Simulation summary

LDA gives trigonal Te (space group P3121) (+0.75% biaxial strain in the (11-20) plane) an E_strained − E_unstrained of 0.969 meV/atom and an average of the two in-plane principal stresses (tension taken as positive) of 0.634 GPa.
LDA predicts that Fe4TiY (space group F-43m) (lattice parameters set to YHfFe4 values) (remark: doubtful) has an average DOS within approximately ±0.2 eV of the Fermi level of 0.943 states/eV per atom, a DOS spin polarization near E_F of 10.22 % and a largest atomic spin magnetic moment of 1.717 Bohr magnetons.
PBEsol gives RbSO2F (space group P21/m) (-1% biaxial strain in the (001) plane) (remark: doubtful) a harmonic mean of the directional hole effective masses of 3.735 mₑ.
r²SCAN predicts that SiC3O8 (space group C2) has a theoretical direct gap E_g,dir of 7.598 eV.
r²SCAN predicts that MnSiO3 (space group R-3) (on the lattice of MnGeO3) has a magnetic moment of 0.00 Bohr magnetons per atom.
PBEsol gives ideal β-cristobalite GeO2 a density ρ of 2.779 g/cm³, an avg. NN distance r_NN of 1.719 angstrom, a cell length a of 7.938 angstrom and an average Ge-site bond length (4 nearest neighbors) of 1.719 angstrom. In experiments on GeO2 (amorphous), the density is 3.63 g/cm³ (290 K).
PBE gives MnCr2P3 (space group P-3m1) (remark: doubtful: it includes the strain energy of another functional's geometry) a ΔE_f of -0.50 eV/atom.
MACE-MPA-0 (machine-learned potential) gives ordered W0.5Mo0.5GeSi (space group P4/mmm) an elastic stiffness coefficient c44 of 136.9 GPa, a polycrystalline Poisson's ratio ν (Hill average) of 0.197, a polycrystalline P-wave velocity of 6.660 km s⁻¹, a transverse wave speed c_T in a polycrystalline solid of 4.091 km s⁻¹ and a Debye temperature from elastic constants of 550.8 K.
PBEsol predicts that HfO2 (space group P4_2/nmc) (P = 4 GPa) has a lowest zone-center optical phonon frequency (negative if imaginary) of 108.8 1/cm and a mean electronic dielectric constant ε_∞ of 5.153. In experiments on HfO2 (phase not stated) at ambient pressure, the electronic permittivity is 4 (from refractive index squared).
HSE06@PBE predicts that Mg2ZnCl6 (space group C2/m) (+1% biaxial strain in the (100) plane) has a theoretical direct gap E_g,dir of 6.162 eV.
LAK gives Al2InP3 (space group I-4m2) (remark: doubtful: it includes the strain energy of another functional's geometry) a ΔE_f of -0.64 eV/atom.
r2SCAN+D3(BJ)-ATM predicts that NbKO3 (space group P4mm) (remark: doubtful) has an electron effective mass of 0.43 mₑ.
SevenNet-l3i5+D3(BJ) (machine-learned potential) gives Li2CdGeSe4 (space group I-42m) a ΔE_f of -0.75 eV/atom.
MACE-MPA-0 (machine-learned potential) predicts that AlInO3 (space group R-3c) (remark: without LO-TO splitting) has a highest Γ-point phonon frequency of 667 1/cm.
SevenNet-0 (machine-learned potential) gives FeI3O9 (space group P63) (+0.8% uniaxial strain along [0001]) (remark: not the ground state) an E_strained − E_unstrained of 0.078 meV/atom and a σ_uniaxial (tensile > 0) of 0.185 GPa.
PBEsol gives Fe5Co2Ni3 (space group P2/m) (+1% uniaxial strain along [010]) a longest Co–neighbour distance in the first coordination sphere of 2.510 angstrom and an average lateral strain of -0.292 %.
PBEsol gives L12 NbCo3 (space group Pm-3m) (at 7.5 GPa) an atomic volume of 11.3 A^3/atom.
HSE06@PBE predicts that YKS2 (space group R-3m) has a theoretical direct gap E_g,dir of 4.207 eV.
PBEsol predicts that CsVBr3 (space group P63/mmc) (+3% biaxial strain in the (10-10) plane) (remark: not the ground state) has an atomic volume of 32.1 A^3/atom. Experiment gives unstrained CsVBr3 (P63/mmc) a volume of 31.36 Å³/atom (diffraction).
EAM (force field) predicts that Zr4CoAg (space group I422) has a lowest zone-center optical phonon frequency (negative if imaginary) of 75.42 1/cm.
PET-OMAD-S (machine-learned potential) gives chalcopyrite ZnGeSb2 a lowest zone-center optical phonon frequency (negative if imaginary) of 50.40 1/cm.
PET-OMat-S (machine-learned potential) predicts that Zn4Mn3Fe (space group P4/mmm) (remark: without LO-TO splitting) has a highest Γ-point phonon frequency of 255 1/cm.
LDA gives Na2H2OS (space group Pm) (+1.6% uniaxial deformation along [001]) an atomic volume of 13.0 A^3/atom.
SevenNet-0 (machine-learned potential) gives AlGaInN3 (space group P3m1) (remark: without LO-TO splitting) a highest Γ-point phonon frequency of 709 1/cm.
CHGNet 0.3.0 (machine-learned potential) gives Zn2CdO3 (space group Cm) an atomic volume of 13.8 A^3/atom.
MACE-MPA-0+D3(BJ) (machine-learned potential) gives Gd2O2Te (space group I4/mmm) an atomic volume of 19.3 A^3/atom. Experimentally, it has a volume of 19.67 Å³/atom (diffraction).
LDA predicts that ordered Ge0.1Si0.9 (space group R3m) (ε_biax = -3% in the (0001) plane) has an average of the two in-plane principal stresses (tension taken as positive) of -7.218 GPa.
SevenNet-l3i5+D3(BJ) (machine-learned potential) predicts that ordered Hf0.25Ti0.75O2 (space group Cmmm) has an atomic volume of 11.0 A^3/atom.
PBEsol gives ordered La4N2S1.5Se1.5 (space group Pm) (ε_biax = -2.25% in the (001) plane) a cell length a of 6.893 angstrom, a unit-cell parameter b of 3.954 angstrom, a unit-cell parameter c of 15.68 angstrom, a density ρ of 5.833 g/cm³, an avg. NN distance r_NN of 2.545 angstrom and a shortest center-to-vertex distance in the N coordination polyhedron of 2.313 angstrom.
SevenNet-l3i5 (machine-learned potential) predicts that Al2Cu2Ni (space group R3m) has an elastic stiffness coefficient c44 of 42.44 GPa, a polycrystalline Poisson's ratio ν (Hill average) of 0.360, a polycrystalline P-wave velocity of 5.841 km s⁻¹, a transverse wave speed c_T in a polycrystalline solid of 2.730 km s⁻¹ and a Debye temperature from elastic constants of 391.4 K.
PBEsol predicts that Ag3Cu3Sn2 (space group Pmm2) has a cell length a of 4.490 angstrom, a unit-cell parameter b of 5.801 angstrom, a unit-cell parameter c of 4.957 angstrom, a density ρ of 9.667 g/cm³, an avg. NN distance r_NN of 2.732 angstrom and a shortest center-to-vertex distance in the Sn coordination polyhedron of 2.708 angstrom.
MACE-MPA-0 (machine-learned potential) predicts that InCuO (space group Cmme) has an atomic volume of 17.7 A^3/atom.